We ran VASP (PBEsol) on 4H-SiC, doped with 10^16.5 cm⁻³ Al, grown at 1200 °C with anion share 0.9 and found that its log10 of the free hole concentration p in cm⁻³ is 16.35, its acceptor binding energy is 0.160 eV and its dopant chemical potential relative to saturation is -1.28 eV.
When Ba4AuGaSn2 (Amm2, No. 38) is calculated with r²SCAN+rVV10, the maximum local magnetic moment is 0.02 μ_B, the net magnetization is 0.01 T and the absolute spin polarisation at the Fermi level is 9 %.
When rock-salt CsCl is calculated with a fit to the RPA's screening (on r²SCAN's bands), the range-separation parameter is 1.22 Å⁻¹.
When ZrGeSb (P4/nmm, No. 129) is calculated with r²SCAN+rVV10, the net magnetic moment μ is 0.0 Bohr magnetons per atom.
We ran a learned potential, on a structure that the potential relaxed and DFT didn't on Ir2BeSi (Fm-3m, No. 225) and found that its MLIP-relaxed volume (no DFT relaxation) is 11.67 Å^3/atom, its ΔEf with both energy and relaxation from an ML potential instead of DFT is -0.662 eV/atom and its MLIP energy above competing phases (MLIP-relaxed structure, no DFT relaxation) is 40 meV atom⁻¹.
We ran r²SCAN+rVV10 on AlSnTaO6 (P4_2nm, No. 102) and found that its net magnetic moment μ is 0.0 Bohr magnetons per atom.
When a solid solution of 40 mol% AlP in GaP, Be-doped at a level of 10^18.3 cm⁻³, grown under hydrogen (10^−1 bar, 1000 °C, anion share 0.5) and thermally annealed at 550 °C is calculated with VASP (PBEsol with hybrid band edges), the log10 of the free hole concentration p in cm⁻³ is 18.09, the log₁₀ of the charge carried by compensating defects in e per cm³ is 16.45 and the dopant chemical potential relative to saturation is -0.448 eV.
When ilmenite-type CdGeO3 is calculated with HSE06 hybrid DFT, the net magnetic moment μ is 0.0 Bohr magnetons per atom.
We ran r2SCAN meta-GGA on B2 ScMg (110) (Pm-3m, No. 221) and found that its workfunction is 3.9 eV.
We ran r2SCAN meta-GGA on Rb2CaHf11N16 (P-3m1, No. 164) and found that its net magnetic moment μ is 0.0 Bohr magnetons per atom.
In experiments on BiCdO2I (alloy, I4/mmm), the band gap is 2.52 eV (nanostructure, optical absorption edge). When BiCdO2I (Amm2) is calculated with an optimally tuned hybrid with spin-orbit coupling, the calculated VBM–CBM gap is 3.0 eV.
When KBiO2 (C2/c) is calculated with HSE06 hybrid DFT, the calculated VBM–CBM gap is 2.6 eV.
When B2 ZrPd (Pm-3m) is calculated with r2SCAN meta-GGA, the volumetric mass density is 8.82 g/cm³, the energy above the convex hull of competing phases is 103 meV atom⁻¹, the E_coh per atom is 5.47 eV/atom and the electronic density of states at the Fermi level N(EF) is 1.08 per eV per atom.
When CsPdTe (101) (P2_1/c, No. 14) is calculated with r²SCAN+rVV10, the workfunction is 3.0 eV.
When PbPtS2 (P4bm) (no spin) is calculated with r2SCAN meta-GGA, the average volume per atom is 22 Å^3/atom.
When RbCaSb (P4/nmm, No. 129) is calculated with r²SCAN+rVV10, the average volume per atom is 40 Å^3/atom.